Simulation summary

When NiPdSi (space group P-62m) is calculated with r²SCAN, the calculated band gap is 0.00 eV. We ran HSE06+D3 on Ag<sub>2</sub>MnCl<sub>4</sub> (space group Cmmm, orthorhombic) and found that its calculated band gap is 3.00 eV. We ran DD-RSH-CAM with spin-orbit coupling on In(SH)S (space group R3m) and found that its calculated band gap is 3.69 eV. We ran r²SCAN on SrAgPb (space group P-6m2, hexagonal) and found that its calculated band gap is 0.00 eV. When NaSnCl3 (space group Pna21) is calculated with DD-r2SCANH with spin-orbit coupling, the calculated band gap is 5.19 eV. We ran HSE06 on Rb<sub>2</sub>ZrS<sub>2</sub>F<sub>2</sub> (space group C2/m, monoclinic) and found that its calculated band gap is 2.70 eV. We ran HSE06 on Cs<sub>3</sub>MoN<sub>3</sub> (space group C2/m, monoclinic) and found that its calculated band gap is 2.22 eV. When Sr<sub>3</sub>W<sub>2</sub>O<sub>9</sub> (space group C2/c, monoclinic) is calculated with an optimally tuned hybrid with spin-orbit coupling, the calculated band gap is 4.89 eV. When Ba<sub>3</sub>SbN (space group R3m, rhombohedral) is calculated with HSE06, the calculated band gap is 0.94 eV. We ran DD-RSH-CAM with spin-orbit coupling on Bi<sub>2</sub>Be<sub>2</sub>O<sub>5</sub> (space group C2/c, monoclinic) and found that its calculated band gap is 3.71 eV. We ran r²SCAN on Li<sub>7</sub>CaGe<sub>2</sub> (space group R-3m, rhombohedral) and found that its calculated band gap is 0.00 eV. When Zr<sub>2</sub>RuH (space group I4/mcm, tetragonal) is calculated with PBE, the calculated band gap is 0.00 eV. We ran HSE06 on KLiO (space group Cmce, orthorhombic) and found that its calculated band gap is 4.01 eV. When Ba<sub>4</sub>O<sub>3</sub>(O<sub>2</sub>) (space group Pm, monoclinic) is calculated with HSE06, the calculated band gap is 3.54 eV. We ran DD-r2SCANH with spin-orbit coupling on TlReO4 (space group I41/a) and found that its calculated band gap is 4.64 eV. We ran r2SCAN+rVV10 on BiMnS<sub>2</sub>Br (space group C2/m, monoclinic) and found that its calculated band gap is 1.75 eV. When Cs<sub>2</sub>B<sub>12</sub>Br<sub>12</sub> (space group R-3, rhombohedral) is calculated with r2SCAN+rVV10, the calculated band gap is 3.16 eV. When ScIn3O6 (space group R3) is calculated with HSE06, the calculated band gap is 3.76 eV. We ran r2SCAN+rVV10 on SrMg<sub>5</sub>P<sub>4</sub> (space group P-3m1, trigonal) and found that its calculated band gap is 1.56 eV. When CdP4 (space group P21/c) is calculated with HSE06, the calculated band gap is 1.02 eV. Experimentally, CdP4 (P21/c) has a band gap of 1.0 eV (monoclinic). When Bi<sub>2</sub>AsS<sub>2</sub> (space group C2/m, monoclinic) is calculated with HSE06, the calculated band gap is 0.63 eV. We ran HSE06 on SrGaGeH (space group P3m1, trigonal) and found that its calculated band gap is 1.03 eV. We ran HSE06 on monoclinic Br1 Cl3 I1 Nb1 (space group P2$_1$) and found that its calculated band gap is 2.38 eV. We ran r2SCANh on K<sub>2</sub>HgCdSb<sub>2</sub> (space group P-4m2, tetragonal) and found that its calculated band gap is 0.00 eV. We ran HSE06 on PmTaO<sub>4</sub> (space group P2/c, monoclinic) (remark: 4f levels left out) and found that its calculated band gap is 5.61 eV. When tetragonal Na3PS4 (space group P-421c) is calculated with DD-r2SCANH, the calculated band gap is 4.32 eV. Experiment gives it a band gap of 4.05 eV (powder, UV-vis diffuse reflectance). We ran GW (G0W0@r2SCAN) on K2MgSe2 (space group Ibam) and found that its calculated band gap is 4.47 eV. We ran r2SCAN+rVV10 on TlI3 (space group C2/m) and found that its calculated band gap is 1.08 eV. When SnBrF (space group Aem2, orthorhombic) is calculated with HSE06, the calculated band gap is 3.24 eV. We ran HSE06 on tin monoxide (space group Iba2, orthorhombic) and found that its calculated band gap is 1.98 eV. When SnO (P4/nmm) is measured, the band gap is 0.7 eV. When BaZnIn<sub>3</sub> (space group I4mm, tetragonal) is calculated with PBEsol, the calculated band gap is 0.00 eV. We ran HSE06 on lutetium(III) telluride (space group Fddd, orthorhombic) and found that its calculated band gap is 1.11 eV.